As measured, Ni2SnZr (Fm-3m) has a volume of 15.38 Å³/atom (diffraction).
Task: estimate the GGA-PBEsol result for Heusler Ni<sub>2</sub>SnZr (compare: mixture).
Answer: volume in PBEsol 15.10 Å³ per atom and formation energy in PBEsol -0.549 eV per atom

Task: estimate the GGA-PBEsol result for CoPW (Pnma, #62) (compare: mixture).
Answer: volume in PBEsol 11.85 Å³ per atom and formation energy in PBEsol -0.559 eV per atom

Measurements on GePtZr (Pnma) find a volume of 16.91 Å³/atom (295 K, diffraction).
Task: estimate the GGA-PBEsol result for GePtZr (Pnma, #62) (compare: structure).
Answer: volume in PBEsol 16.79 Å³ per atom and formation energy in PBEsol -1.063 eV per atom

Q: What does GGA-PBEsol give for Bi<sub>4</sub>K<sub>3</sub>Te<sub>8</sub> (P-3m1, #164) (compare: mixture)?
A: The volume in PBEsol is 35.38 Å³ per atom and the formation energy in PBEsol is -0.475 eV per atom.

Q: What does GGA-PBEsol give for YTi6Rh3 (Cmcm) (compare: mixture)?
A: The volume in PBEsol is 16.67 Å³ per atom and the formation energy in PBEsol is -0.537 eV per atom.

Q: What does GGA-PBEsol give for Nd₃CuAl₅ (P2/m, no. 10) (compare: mixture) (remark: 4f levels left out)?
A: The volume in PBEsol is 21.85 Å³ per atom and the formation energy in PBEsol is -0.425 eV per atom.